r²SCAN run on platinum sulfide PtS (P42/m), (001)-plane biaxial strain: -0.75% (remark: without LO-TO splitting) finished: highest zone-center phonon frequency = 444 cm-1
PBEsol run on yttrium copper manganese germanide YCuMnGe2 (I-4m2), -1.5% strain applied along the [110] axis (remark: without LO-TO splitting) finished: highest zone-center phonon frequency = 273 cm-1
PBEsol run on SrCaAg2 (P4/mmm) (remark: without LO-TO splitting) finished: highest zone-center phonon frequency = 175 cm-1
HSE06 run on scheelite-type MoCaO4 (I41/a), +3% strain applied along the [110] axis (remark: without LO-TO splitting) finished: highest zone-center phonon frequency = 924 cm-1; vs expt.: unstrained MoCaO4 (scheelite, I41/a): highest zone-centre phonon = 880 cm⁻¹ (powder, Raman)
PET-OMAD-S (machine-learned potential) run on ordered Mg0.5Cd0.25Zn0.25Te (I-4) (remark: without LO-TO splitting) finished: highest zone-center phonon frequency = 256 cm-1
SevenNet-l3i5 (machine-learned potential) run on AlGaNP (P3m1), -2.25% strain applied along the [11-20] axis (remark: without LO-TO splitting) finished: highest zone-center phonon frequency = 656 cm-1
PBEsol run on Cs2GeP2 (Ibam), (100)-plane biaxial strain: -1.2% (remark: without LO-TO splitting) finished: highest zone-center phonon frequency = 359 cm-1
PET-OMat-S+D3(BJ) (machine-learned potential) run on Mg2CaNSb (P4/mmm) (remark: without LO-TO splitting) finished: highest zone-center phonon frequency = 429 cm-1
EAM (force field) run on intermetallic TiFe2Co2Au (Imm2), (001)-plane biaxial strain: -1% (remark: without LO-TO splitting) finished: highest zone-center phonon frequency = 427 cm-1
PBEsol run on ordered Mg0.8Zn0.2S (R3m) (remark: without LO-TO splitting) finished: highest zone-center phonon frequency = 410 cm-1
r²SCAN run on FePdP (P4/nmm) (remark: without LO-TO splitting) finished: highest zone-center phonon frequency = 416 cm-1
r²SCAN+D3(BJ) run on ordered Hf0.8Zr0.2S1.8Te0.2 (P3m1) (remark: without LO-TO splitting) finished: highest zone-center phonon frequency = 351 cm-1
MACE-MPA-0 (machine-learned potential) run on ε-SnCu3 (Pmmn) (remark: without LO-TO splitting) finished: highest zone-center phonon frequency = 195 cm-1
HSE06 run on intermetallic Au3Rh (Pm-3m) (remark: without LO-TO splitting) finished: highest zone-center phonon frequency = 176 cm-1
MACE-MPA-0 (machine-learned potential) run on In6AlAs6Sb (R3m), on the lattice of In6AlP6Sb (remark: without LO-TO splitting) finished: highest zone-center phonon frequency = 358 cm-1
PET-OMat-S (machine-learned potential) run on RbTlCuAuI4 (C2), +1% uniaxial strain along [100], other dimensions held (remark: without LO-TO splitting) finished: highest zone-center phonon frequency = 243 cm-1
PBEsol run on calcium magnesium sulfide CaMgS2 (P4/mmm) (remark: without LO-TO splitting) finished: highest zone-center phonon frequency = 322 cm-1
PET-OMAD-S (machine-learned potential) run on intermetallic Y3PdAg2 (P-3m1) (remark: without LO-TO splitting) finished: highest zone-center phonon frequency = 158 cm-1
PET-MAD-S 1.6 (machine-learned potential) run on Pd3PtPb4 (Pm) (remark: without LO-TO splitting) finished: highest zone-center phonon frequency = 140 cm-1
LDA run on rock-salt InN, +1% axial strain along [111] at fixed cross-section (remark: without LO-TO splitting) finished: highest zone-center phonon frequency = 279 cm-1; vs expt.: InN (F-43m): highest zone-centre phonon = 457 cm⁻¹ (film, Raman scattering)
r²SCAN run on francium cadmium hydride Fr2CdH4 (I4/mmm), sheared by +1.8% between the [001] and [110] axes (remark: without LO-TO splitting) finished: highest zone-center phonon frequency = 1095 cm-1
PET-OMat-S (machine-learned potential) run on rock-salt InAs, (001)-plane biaxial strain: +2% (remark: without LO-TO splitting) finished: highest zone-center phonon frequency = 116 cm-1; vs expt.: unstrained InAs (F-43m): highest zone-centre phonon = 221.8 cm⁻¹ (polycrystal, 295 K, micro-Raman)
PET-OMAD-S (machine-learned potential) run on Al2CTe (I-42d) (remark: without LO-TO splitting) finished: highest zone-center phonon frequency = 718 cm-1
rev-vdW-DF2 run on 3R-MoS2 (R3m) (remark: without LO-TO splitting) finished: highest zone-center phonon frequency = 457 cm-1; vs expt.: MoS2 (P63/mmc): highest zone-centre phonon = 470 cm⁻¹ (300 K, infrared reflectivity)
PBEsol run on intermetallic TiCr3 (Immm) (remark: without LO-TO splitting) finished: highest zone-center phonon frequency = 354 cm-1
r²SCAN run on magnesium potassium indium sulfide Mg2KInS4 (I-42m), with the lattice vectors of Mg2AgInS4 (remark: without LO-TO splitting) finished: highest zone-center phonon frequency = 397 cm-1
r²SCAN run on AlSiP (P3m1) (remark: without LO-TO splitting) finished: highest zone-center phonon frequency = 500 cm-1
r²SCAN run on Sc3Se2S (Immm), +2% strain applied along the [001] axis (remark: without LO-TO splitting) finished: highest zone-center phonon frequency = 363 cm-1
PBEsol run on indium gallium telluride InGa2Te2 (R3m) (remark: without LO-TO splitting) finished: highest zone-center phonon frequency = 146 cm-1
r²SCAN run on Hg5PbS2Te4 (P3m1), with the lattice vectors of CdHg5S2Te4 (remark: without LO-TO splitting) finished: highest zone-center phonon frequency = 257 cm-1
r²SCAN run on CN (Pnnm), under biaxial strain of -4.5% in the (010) plane, other dimensions fixed (remark: without LO-TO splitting) finished: highest zone-center phonon frequency = 1509 cm-1; vs expt.: unstrained CN (Pbca): highest zone-centre phonon = 2340 cm⁻¹ (20 K, Raman spectroscopy)
r²SCAN run on LuAl2Si2 (P-3m1), -0.8% biaxial strain in the (0001) plane (remark: without LO-TO splitting) finished: highest zone-center phonon frequency = 395 cm-1